First-principles data

We ran PET-OMAD-S (machine-learned potential) on Cu2Si4TiZr (space group P4mm) and found that its volume is 14.2 Å³ per atom.

When Al2Co3Rh3 (space group Pm) is calculated with r2SCAN (remark: doubtful: the cell isn't fully relaxed), the volume is 12.7 Å³ per atom.

We ran PET-MAD-S 1.6 (machine-learned potential) on SbSc2Te (space group R-3m) and found that its volume is 25.7 Å³ per atom.

When F8SiSr2 (space group C2/m) is calculated with r2SCAN, the volume is 14.1 Å³ per atom.

We ran SevenNet-l3i5 (machine-learned potential) on CrLaS3 (space group Pnma) and found that its volume is 19.9 Å³ per atom.

When Ta2WTe6 (space group C2/m) is calculated with rev-vdW-DF2, the volume is 26.2 Å³ per atom.

When L21 InMnPd2 is calculated with r2SCAN, the volume is 16.2 Å³ per atom.

We ran r2SCAN on schreibersite (Fe2NiP) and found that its volume is 11.1 Å³ per atom.

When Lu3O12Sb3Te (space group P1) is calculated with rev-vdW-DF2, the volume is 13.7 Å³ per atom.

We ran PBEsol on MnTiO3 (space group Pnma) (remark: not the ground state) and found that its volume is 10.1 Å³ per atom. Experimentally, MnTiO3 (R-3) has a volume of 10.89 Å³/atom (diffraction).

We ran r2SCAN+rVV10 on CoPdSb2 (space group P-3m1) and found that its volume is 18.2 Å³ per atom.

We ran r2SCAN+D3(BJ) on Br2Zr (space group R-3) and found that its volume is 27.3 Å³ per atom.

We ran PET-OMat-S (machine-learned potential) on Ba3CaFe2O12Sr2 (space group P-4) and found that its volume is 15.1 Å³ per atom.

When Rb4Al3InBi4H4 (space group P3m1) is calculated with PBEsol, the volume is 28.1 Å³ per atom.

We ran MACE-MPA-0 (machine-learned potential) on Ba4BiI5 (space group Immm) and found that its volume is 50.6 Å³ per atom.

We ran PBEsol on YScPt2 (space group P4/mmm) and found that its volume is 18.9 Å³ per atom.

When HfTeHI (space group R3m) is calculated with SevenNet-l3i5+D3(BJ) (machine-learned potential), the volume is 21.3 Å³ per atom.

When Ba2Sb2AsP3 (space group P1) is calculated with r2SCAN, the volume is 28.6 Å³ per atom.

We ran PET-OMat-S (machine-learned potential) on IrFe3Ru5 (space group Imm2) and found that its volume is 12.8 Å³ per atom.

We ran PBEsol on Al2NiPd6 (space group Fmmm) and found that its volume is 13.8 Å³ per atom.

We ran r2SCAN on InZnZr2 (space group I4/mmm) and found that its volume is 20.2 Å³ per atom.

When As2In8PSb5 (space group Cm) is calculated with PET-MAD-S 1.6+D3(BJ) (machine-learned potential), the volume is 31.5 Å³ per atom.

We ran PET-MAD-S 1.6 (machine-learned potential) on InAuCuBi (space group P3m1) and found that its volume is 21.8 Å³ per atom.

When Co3FeGe (space group Cmcm) is calculated with SevenNet-l3i5 (machine-learned potential), the volume is 11.5 Å³ per atom.